Computed values

ordered ScAs0.5Sb0.5 in P63/mmc, hexagonal | TM | atomic volume 22.5 Å³/atom
Pd5Si2 in C2/c, monoclinic, at p = 4 GPa | MACE-MPA-0 (machine-learned potential) | atomic volume 14.6 Å³/atom
C14H16N2O6 in P-1, triclinic, at p = 8 GPa | SCAN+rVV10 | atomic volume 6.7 Å³/atom; vs experiment: C14H16N2O6 (P-1) at ambient pressure: volume = 9.51 Å³/atom (298 K, diffraction)
Tl2CoSnTe4 in I-42m | MACE-MPA-0 (machine-learned potential) | atomic volume 33.1 Å³/atom
scandium aluminate perovskite in Pnma, orthorhombic | MACE-MPA-0 (machine-learned potential) | atomic volume 9.5 Å³/atom; vs experiment: volume = 9.30 Å³/atom (293 K, diffraction)
chalcopyrite cadmium silicon arsenide, at p = 1 GPa | MACE-MPA-0 (machine-learned potential) | atomic volume 24.4 Å³/atom
CrTi2 in I4/mmm, tetragonal, biaxially strained by +3% in the (001) plane | DFT-r2SCAN | atomic volume 15.5 Å³/atom
AlB2-type chromium diboride | SevenNet-0 (machine-learned potential) | atomic volume 7.7 Å³/atom; vs experiment: volume = 7.82 Å³/atom (diffraction)